Computed values

YV3B4O12 [R32] was studied in DFT (r2SCAN), where its total magnetic moment per atom equals 0.10 Bohr magnetons per atom.

Experimentally, VFe (Pm-3m) has a saturation moment per atom of 0.49 μB (CuZn type, 0 K, ordered state). Within revPBE, VFe [Pm-3m] is found to have a total magnetic moment per atom of 0.40 Bohr magnetons per atom.

V₃NiNa₂O₁₀ [Pm] was studied in DFT (r2SCAN), where its total magnetic moment per atom equals 0.19 Bohr magnetons per atom.

Within DFT (r2SCAN), WRuIrCo [Pmmm] (on the lattice of NbRuIrCo) is found to have a total magnetic moment per atom of 0.00 Bohr magnetons per atom.

Within LAK, PdCo₃ [Imm2] (AFM stacking of FM (100) layers) is found to have a total magnetic moment per atom of 0.00 Bohr magnetons per atom.

Ni5MoO8 [C2/m] was studied in PBE+U, where its total magnetic moment per atom equals 0.14 Bohr magnetons per atom.

Within DFT-PBEsol, CoFeMn [I4mm] (+2% [100] uniaxial strain) is found to have a total magnetic moment per atom of 2.11 Bohr magnetons per atom.

Ni₃Fe₂Mn [P4/mmm] (+1% biaxial strain in (001), no Poisson relaxation) was studied in DFT-PBEsol, where its total magnetic moment per atom equals 1.33 Bohr magnetons per atom.

PbFe₂CaO₆ [P4/mmm] was studied in AM05, where its total magnetic moment per atom equals 0.72 Bohr magnetons per atom.

ReMoSe₃Te [P3m1] (under 6 GPa) was studied in DFT (LDA), where its total magnetic moment per atom equals 0.00 Bohr magnetons per atom.

Within DFT-PBE, MnCu₃Sb₂ [P4mm] is found to have a total magnetic moment per atom of 0.63 Bohr magnetons per atom.

Mn6SbCoO12 [P1] was studied in DFT (r2SCAN), where its total magnetic moment per atom equals 1.30 Bohr magnetons per atom.

FePt2Li [P4/mmm] (on the lattice of FePt2Ni) was studied in DFT-PBEsol, where its total magnetic moment per atom equals 0.91 Bohr magnetons per atom.

Co₃Ti₄NaO₁₂ [Immm] was studied in DFT (r2SCAN), where its total magnetic moment per atom equals 0.10 Bohr magnetons per atom.

Within DFT-PBEsol, CoFeLu₂C₂ [Pmmm] is found to have a total magnetic moment per atom of 0.24 Bohr magnetons per atom.

Within PW91, Ni₃PdCo₃Fe [P4̄m2] (uniaxial ε_[001] = +2.4%, ε⊥ = 0) is found to have a total magnetic moment per atom of 1.22 Bohr magnetons per atom.

Within DFT-PBEsol, Ni₅PdFeMn [Immm] (+2.4% biaxial strain in (010), no Poisson relaxation) is found to have a total magnetic moment per atom of 1.24 Bohr magnetons per atom.

Pt₆CoTa₄Ge₂ [Pbam] was studied in DFT-PBE, where its total magnetic moment per atom equals 0.15 Bohr magnetons per atom.

In experiments on Fe (fcc, Fm-3m), the saturation moment per atom is 2.5 μB (film, metastable fcc, epitaxial, high-spin, lattice constant 3.65 A). fcc Fe [Fm-3m] was studied in DFT-PBE (remark: not the ground state), where its total magnetic moment per atom equals 1.06 Bohr magnetons per atom.

TaTiO₄ [P4̄m2] (under 8 GPa) was studied in DFT (r2SCAN), where its total magnetic moment per atom equals 0.16 Bohr magnetons per atom.

vanadium dioxide(B) [C2/m] (biaxial ε∥ = +1%, (100) plane) was studied in hybrid DFT (HSE06), where its total magnetic moment per atom equals 0.33 Bohr magnetons per atom.

Measurements on FePd3 (Pm-3m) find a saturation moment per atom of 1.1 μB (magnetic induction). Within DFT (r2SCAN), L12 FePd₃ is found to have a total magnetic moment per atom of 1.11 Bohr magnetons per atom.

NiCaSi₂O₆ clinopyroxene was studied in PBE+U, where its total magnetic moment per atom equals 0.20 Bohr magnetons per atom.

Within DFT-PBE, Ni₅FeO₆ [C2/m] (remark: not the ground state; doubtful) is found to have a total magnetic moment per atom of 1.16 Bohr magnetons per atom.

In the lab, Ni0.75Pd0.25 (alloy, Fm-3m) shows a saturation moment per atom of 0.59 μB. L12 Ni₃Pd was studied in DFT-PBE, where its total magnetic moment per atom equals 0.60 Bohr magnetons per atom.

Within PW91, FeNiO2 [Fd-3m] (remark: not the ground state) is found to have a total magnetic moment per atom of 1.04 Bohr magnetons per atom.

SmB₅P [P4mm] (+3.6% [001] uniaxial strain) was studied in DFT-PBE, where its total magnetic moment per atom equals 0.83 Bohr magnetons per atom.

Ga₂Fe₃Mn₃ [C2/m] (biaxial ε∥ = +1.6%, (010) plane) was studied in DFT-PBEsol, where its total magnetic moment per atom equals 1.23 Bohr magnetons per atom.

Within PBE+U, elpasolite cesium sodium gadolinium chloride is found to have a total magnetic moment per atom of 0.70 Bohr magnetons per atom.

Within DFT-PBE, Ni₂Rh [P3̄m1] is found to have a total magnetic moment per atom of 0.65 Bohr magnetons per atom.

Within DFT (LDA), ScMn₂BiO₆ [R3] is found to have a total magnetic moment per atom of 0.80 Bohr magnetons per atom.

Within DFT (r2SCAN), MnTiSr₂O₆ [Fm3̄m] is found to have a total magnetic moment per atom of 0.00 Bohr magnetons per atom.